Calculated properties

* Rb2PtH6 (Fm-3m), (110) surface, 6.0 Å film: DFT-r2SCAN surface formation energy 0.21 J m-2
* Pd₂Au₃In₈ (Cmmm): PET-OMat-S (machine-learned potential) Hill-averaged shear modulus GH 17.23 GPa, Young's modulus (Voigt–Reuss–Hill average) 47.68 GPa, Poisson's ratio (Voigt–Reuss–Hill average) 0.384, longitudinal sound speed in the polycrystalline material 3.067 km/s, isotropic aggregate VS 1.333 km/s, elastic Debye temperature θD 158.3 K
* CaLa₄N₄ (I4/m), (0 0 1) surface plane, d_slab = 7.9 Å: DFT-r2SCAN average nearest-neighbour interatomic distance 2.428 Å, film thickness (nucleus to nucleus) 5.311 Å, min. internuclear distance 2.352 Å
* Pd₃Ag₈ (C2/m): PET-OMat-S (machine-learned potential) bulk modulus 106 GPa
* BaMgZn₂Ga₂ (P3̄m1), (112̄0) surface plane, d_slab = 4.4 Å: rev-vdW-DF2 (remark: doubtful: it includes the strain energy of another functional's geometry) surface formation energy 0.74 J m-2
* Ti4Rh5Al (P4/mmm), (110) surface, 6.2 Å film: DFT-HSE06 work function 4.37 eV
* Sc₅AsSe₄ (Immm), neutral Se-on-Sc antisite defect (SeSc) (site 2 of 3), calculated in a cell of 30 atoms: DFT-HSE06 density of states within about 0.4 eV of the Fermi energy 0.317 states/eV per atom
* NaSe (P6₃/mmc): DFT-r2SCAN E_form -0.99 eV/atom [observed: formation enthalpy -1.005 eV/atom (reaction calorimetry in liquid ammonia)]
* Sr₅Pt₂Sn (Fmmm), Ag incorporated on the Pt sublattice (AgPt), 1 of 8 replaced: DFT-r2SCAN density of states within about 0.4 eV of the Fermi energy 0.577 states/eV per atom
* NaGaAs (C2/m), (001) surface, 21.3 Å film: DFT-HSE06 calculated energy gap 0.81 eV
* RhCo₄ (I4/mmm), (1 1 0) surface plane, d_slab = 5.4 Å: DFT-PBEsol work function 4.90 eV
* SrMg2Au4Al (R-3m), (10-10) surface, 3.9 Å film: DFT-HSE06 density of states within about 0.2 eV of the Fermi energy 0.499 states/eV per atom
* wurtzite CdSe (P6₃mc), Be incorporated on the Cd sublattice (BeCd), 5.56% Be-doped: DFT-HSE06 calculated largest energy gap near the Fermi level 1.645 eV, calculated E_LUMO − E_HOMO 1.645 eV [observed: undoped CdSe (P63mc): band gap 1.7 eV (bulk)]
* V5Ge (Cmmm), (100) surface, 10.3 Å film: DFT-PBEsol calculated energy gap 0.00 eV
* Sc₅GeSe₅ (C2/m), (1 0 0) surface plane, d_slab = 11.4 Å: HSE03 calculated energy gap 0.00 eV
* FrZnAs (P63/mmc): DFT-HSE06 calculated largest energy gap near the Fermi level 0.684 eV, calculated E_LUMO − E_HOMO 0.684 eV
* TiAgIn (P6₃/mmc), (112̄0) surface plane, d_slab = 9.3 Å: MVS work function 4.43 eV
* TaIr (Pmma), As substituting for Ir (site 1 of 2), 1 in 12: DFT-r2SCAN density of states within about 0.4 eV of the Fermi energy 0.682 states/eV per atom
* HfAgAu₇ (Fmm2): MACE-MPA-0 (machine-learned potential) mean atomic volume 18.3 Å^3/atom
* BaSrCa₂Sb₂O (I4mm), (1 0 0) surface plane, d_slab = 4.8 Å: DFT-PBEsol calculated energy gap 0.78 eV
* CsKLaBiSe₄ (P2/m): DFT-r2SCAN (remark: doubtful) average electron effective mass 0.39 m_e
* SnGeTe₂ (Cm), (0 1 0) surface plane, d_slab = 4.3 Å: DFT-r2SCAN surface formation energy 0.20 J m-2
* Pb₃Zn₂S₅ (C2/m), (0 1 0) surface plane, d_slab = 4.1 Å: MACE-MPA-0 (machine-learned potential) surface formation energy 0.17 J m-2
* Al₃PAs₂ (I4̄m2), (1 0 0) surface plane, d_slab = 6.0 Å: DFT-r2SCAN CBM depth below vacuum 5.11 eV